gallium dichloride (GaCl2) [Pnna] by DFT-PBEsol => cell volume per atom 27 Å^3/atom; vs observed: volume = 27.92 Å³/atom (diffraction)
Na2Li2AgCl3Br2 [Imm2] by DFT-PBEsol => cell volume per atom 21 Å^3/atom